First-principles data

Si2CGe in Cm, +1.2% uniaxial strain along [100] by PBEsol => calculated bandgap 0.00 eV
PdPtSi in P-43m by PBEsol => calculated bandgap 0.00 eV
lautite (CuAsS) in Pnma, -1% biaxial strain parallel to (010) by LDA => calculated bandgap 0.00 eV
NbCl5 (niobium pentachloride) in P21/c by r2SCAN+D3(BJ) => calculated bandgap 2.41 eV [experimental value: NbCl5 (C2/m): band gap = 2.7 eV]
α-rhodium(III) oxide, +2% biaxial strain parallel to (0001) by HSE06 => calculated bandgap 2.28 eV [experimental value: unstrained Rh2O3 (corundum, R-3c): optical gap = 1.22 eV (298 K, indirect, reflectance)]
LiInHf2O6 in R3, -2% uniaxial strain along [0001] by PBEsol => calculated bandgap 4.01 eV
Ba2YNbO6 in Fm-3m by HSE06@PBE => calculated bandgap 4.76 eV [experimental value: band gap = 3.8 eV (powder, diffuse reflectance)]
V2NbSi6 in C222, pressure: 4 GPa by PBEsol => calculated bandgap 0.00 eV
Mn2AsBr in P3m1, fixed Mn2PBr cell by optB88-vdW => calculated bandgap 0.00 eV
ordered Cs0.5K0.5Cl in R-3m, pressure: 4 GPa by HSE06@PBE => calculated bandgap 6.68 eV
GaIn2Sb3 in I-4m2, +1% biaxial strain parallel to (001) by PBE+D3 => calculated bandgap 0.00 eV
Be3ZnO3Te in Pm by PBEsol => calculated bandgap 0.00 eV